Calculated properties

formula; space group; case; functional; volume [Å^3/atom]; expt.
CuRh3; Pm-3m; -; DFT (PBEsol); 13; -
hexagonal Na3Sb; P63/mmc; -1% biaxial strain in the (0001) plane; rSCAN; 29; unstrained Na3Sb (P63/mmc): volume = 29.48 Å³/atom (diffraction)
hexagonal PtSn; -; under biaxial strain of -3.6% in the (0001) plane; DFT (r2SCAN); 19; unstrained PtSn (P63/mmc): volume = 19.91 Å³/atom (diffraction)
tetragonal zirconium dihydride; -; -; DFT (PBE); 9; volume = 9.25 Å³/atom (diffraction)
CNNaO; R3m; -; vdW-DF2; 14; volume = 13.93 Å³/atom (diffraction)
RuIr; P-3m1; -; DFT (PBEsol); 14; -
zinc-blende beryllium telluride; -; under biaxial strain of -0.8% in the (001) plane; PET-MAD-S 1.6 (machine-learned potential); 22; -
Mg3S2Se; I-4m2; -; PET-MAD-S 1.6 (machine-learned potential); 24; -